First-principles data

crystal	symmetry	experimental value	functional	net magnetic moment [μB/atom]
molybdenum trioxide	Cmcm, no. 63	-	r²SCAN	0.00
MnNi6Al	P4/mmm, no. 123	MnNi6Al (alloy, Pm-3m): saturation moment per atom 0.4662 μB (vibrating sample magnetometer down to 4.2 K)	r²SCAN	0.81
Au3In10	Pm-3m, no. 221	-	r²SCAN	0.00
Cr2MnFeP4	Cc, no. 9	-	r²SCAN	0.85